Calculated properties

ordered W0.5Mo0.5O3 [P4mm] / PBEsol / volume per atom 14 Å^3/atom
cubic CsPbBr3 [Pm-3m] / r2SCAN / volume per atom 42 Å^3/atom; vs expt.: volume = 40.45 Å³/atom (diffraction)
ordered PbS0.5Te0.5 [R-3m], -0.5% biaxial strain in the (11-20) plane / PBEsol / calculated energy gap 0.4 eV
Al4B3P7 [Cm], -0.5% biaxial strain in the (001) plane / HSE06@PBE / calculated smallest valence-to-conduction band gap at the same k-point 1.644 eV
ordered TiSi0.5Ge0.5 [Pmmm] / PET-MAD-S 1.6 (machine-learned potential) / volume per atom 15 Å^3/atom
Al2InN6Sc3 [C2/m] / PBEsol / calculated energy gap 0.8 eV
ordered Ta0.25Nb0.75O2 [C2/m], at 10 GPa / PBEsol / volume per atom 11 Å^3/atom
ordered Mg0.5Zn0.5O [Pmc21], +1% uniaxial strain along [100] / rigid-ion Morse (force field) (remark: without LO-TO splitting) / highest-frequency Γ mode without LO–TO splitting 639 cm⁻¹
Ba3HfO9Ti2 [Cm], -0.75% biaxial strain in the (001) plane / PBEsol / cell length a 9.832 Å / b 5.668 Å / length of lattice vector c 7.029 Å / D_calc 7.039 g cm⁻³ / avg. NN distance rNN 2.153 Å / smallest first-neighbour distance of barium 2.828 Å
sulvanite-type Cu3NbS4 [P-43m] / PBE / ε(0) 7
FePd [P-6m2] / BLYP / enthalpy of formation 0.0 eV/atom
beta-N4Sn3, -0.75% uniaxial strain along [0001] / PBE / cell length a 8.956 Å / length of lattice vector c 3.446 Å / D_calc 5.718 g cm⁻³ / avg. NN distance rNN 2.050 Å / smallest first-neighbour distance of tin 2.048 Å / longest center-to-vertex distance in the Sn coordination polyhedron 2.077 Å; vs expt.: unstrained N4Sn3 (γ, spinel, Fd-3m): density = 7.42 g/cm³